Simulation summary

## orthorhombic WAg2O4 (Pnn2)
r2SCANh results
average volume per atom: 14 Å^3/atom

## pyrite-type PtSb2
AM05 results
average volume per atom: 22 Å^3/atom
expt.: volume = 22.28 Å³/atom (diffraction)

## orthorhombic RbPSe6 (Pca21)
RPBE results
remark: it relaxed far from the starting structure
average volume per atom: 43 Å^3/atom
expt.: volume = 28.92 Å³/atom (293 K, diffraction)

## xenotime YPO4 (I41/amd)
HSE06+D3 results
average volume per atom: 12 Å^3/atom
expt.: volume = 11.87 Å³/atom (diffraction)

## monoclinic BiRbGeS4 (P21/c)
rev-vdW-DF2 results
average volume per atom: 27 Å^3/atom
expt.: volume = 27.41 Å³/atom (153 K, diffraction)

## delafossite PdCoO2 (R-3m)
rev-vdW-DF2 results
average volume per atom: 10 Å^3/atom

## monoclinic NaB3O5 (P21/c)
r2SCAN results
average volume per atom: 11 Å^3/atom
expt.: volume = 11.12 Å³/atom (diffraction)

## FeB-type PtY
r2SCAN results
average volume per atom: 22 Å^3/atom

## Ba(N3)2 (P21/m)
revPBE results
average volume per atom: 18 Å^3/atom

## tetragonal CrYO4 (I41/amd)
B3LYP results
average volume per atom: 13 Å^3/atom
expt.: volume = 13.17 Å³/atom (diffraction)

## monoclinic In3AgK2Se6 (C2/c)
HSE06+D3 results
average volume per atom: 29 Å^3/atom
expt.: volume = 29.69 Å³/atom (293 K, diffraction)

## A15 IrTi3
PBEsol results
average volume per atom: 15 Å^3/atom
expt.: volume = 15.71 Å³/atom (diffraction)

## cubic TaKO3
r2SCAN results
average volume per atom: 13 Å^3/atom
expt.: volume = 12.69 Å³/atom (298 K, diffraction)

## NiSO4 (Cmcm)
rev-vdW-DF2 results
average volume per atom: 11 Å^3/atom
expt.: volume = 10.68 Å³/atom (diffraction)

## orthorhombic Cs2SO4 (Pnma)
optB88-vdW results
average volume per atom: 20 Å^3/atom
expt.: volume = 20.00 Å³/atom (diffraction)

## MnP-type PtSi
LDA results
average volume per atom: 15 Å^3/atom
expt.: volume = 14.79 Å³/atom (diffraction)

## o-SiP
r2SCAN+D3 results
average volume per atom: 21 Å^3/atom
expt.: volume = 20.64 Å³/atom (293 K, diffraction)

## trigonal Cd2SrSb2 (P-3m1)
optB88-vdW results
average volume per atom: 31 Å^3/atom
expt.: volume = 30.04 Å³/atom (diffraction)

## Li2In2GeS6 (Cc)
MS2 results
average volume per atom: 23 Å^3/atom
expt.: volume = 22.29 Å³/atom (296 K, diffraction)

## orthorhombic Bi2I4O13 (P212121)
LDA results
average volume per atom: 15 Å^3/atom
expt.: volume = 15.62 Å³/atom (163 K, diffraction)

## Nb
revTPSS results
average volume per atom: 18 Å^3/atom
expt.: volume = 17.98 Å³/atom (diffraction)

## A15 AlNb3 (Pm-3n)
vdW-DF-cx results
average volume per atom: 17 Å^3/atom

## olivine-type ZnTm2S4
OFR2 results
average volume per atom: 23 Å^3/atom
expt.: volume = 23.21 Å³/atom (diffraction)

## FeO (Fm-3m)
PBEsol results
average volume per atom: 9 Å^3/atom
expt.: volume = 10.12 Å³/atom (298 K, diffraction)